Calculated properties

Sc2AuZnGe2 [Pmm2] by MACE-MPA-0 (machine-learned potential) → E_form -0.57 eV atom⁻¹
Sb2Se2Te, freestanding sheet, biaxially strained in plane by +3% by DFT (LDA) → strain energy 14.60 meV atom⁻¹, mean in-plane stress (σ_xx + σ_yy)/2 (negative in compression) 2.568 N/m
Gd3Pd4As4 [Pmmm] by PBE+U → E_form -0.96 eV atom⁻¹
Na2Ge2Cl3Br3 [P-4m2] by DFT-PBEsol → average volume per atom 29.1 A^3/atom
ordered Al0.2Ga0.8As [I-4] by revTPSS → calculated electronic band gap 0.96 eV [experiment: Al0.2Ga0.8As (alloy, F-43m): band gap 1.76 eV (film, low temperature, -400 mV bias, photocurrent onset)]
TaNbSe2S2I4, freestanding sheet, uniaxial ΔL/L_0 = +1.5% along the in-plane direction orthogonal to a shortest lattice vector by HSE06@PBE → calculated direct band gap 2.261 eV
Re2AuGa [P4/mmm] by vdW-DF-cx (remark: doubtful: it includes the strain energy of another functional's geometry) → E_form 0.52 eV atom⁻¹
ordered Mg0.5Zn0.5O [P3m1], ε_[11-20] = +3%, uniaxial by DFT (LDA) → calculated electronic band gap 1.66 eV [experiment: Mg0.5Zn0.5O (alloy, P63mc): band gap 4.5 eV (film)]
Sb2WO6 [Aea2] by MACE-MPA-0+D3(BJ) (machine-learned potential) (remark: doubtful: it relaxed to a cell whose proportions differ from the given one's by over 8%; without LO-TO splitting) → top zone-centre optical mode 975 1/cm [experiment: Sb2WO6 (P-1): highest zone-centre phonon 884 cm⁻¹ (nanostructure, 295 K, Raman)]
Ba3Zr2SnO9 [Cmmm] by DFT-PBEsol (remark: doubtful) → orientationally averaged effective hole mass (harmonic average) 1.152 m_0
VMoSTe3 [P3m1], on the lattice of WMoSTe3 by DFT (LDA) → largest on-site spin moment 0.752 μ_B
cubic perovskite strontium titanate, under biaxial strain of +2% in the (110) plane, other dimensions fixed by DFT-PBE → softest optical mode frequency at q = 0 (negative if unstable) -224.2 1/cm, ⟨ε_∞⟩ 6.436, direction-averaged n(0) 2.537 [experiment: unstrained SrTiO3 (cubic perovskite, Pm-3m): electronic permittivity 5.1 (single crystal, ellipsometry); unstrained SrTiO3 (cubic, Pm-3m): refractive index 2.41 (298 K)]